Computed values

Ba3CrO5 (I4/mcm) by DFT-r2SCAN -> highest magnetic moment on any atom 1.46 Bohr magnetons, saturation magnetization 0.00 T, energy gain of the FM state over the most stable alternative spin configuration -2 meV per magnetic atom
CaCd3(OH)S3Cl (Pmc2_1) by HSE06+D3 -> calculated smallest direct gap 2.38 eV, calculated band gap with SOC 2.37 eV, crystallographic density Dx 4.13 g/cc, energy relative to the most stable decomposition products 59 meV/atom
CaCu5-type ThNi5 by DFT-r2SCAN -> average vacancy-set energy 1.38 eV
Sr5N3 (Cmcm), (010) surface by DFT-r2SCAN (remark: on (010), C next to Sr, H to N and Sr) -> Ea(CH4(g) dissociative adsorption, r2SCAN) 0.42 eV, Ea(CH4* dissociation, r2SCAN) 0.52 eV, ETS(CH4 dissociation, r²SCAN) 0.42 eV
TiFeSi2 (Pbam), (100) surface by DFT-r2SCAN -> surface energy per unit area 2.04 J/m^2
LiBa3SbO6 (R-3c) by DFT-r2SCAN -> heat of formation -2.54 eV atom⁻¹
Zr13Nb3N16 (P-6m2) by DFT-r2SCAN -> crystallographic density Dx 7.43 g/cc, energy relative to the most stable decomposition products 45 meV/atom, cohesive energy (E_coh) 7.10 eV atom⁻¹, total DOS at the Fermi energy 0.40 per eV per atom
NbTe2 (R-3c) by r²SCAN+D4 -> cell volume per atom 28.9 Å³ per atom; vs expt.: NbTe2 (C2/m): volume = 26.20 Å³/atom (diffraction)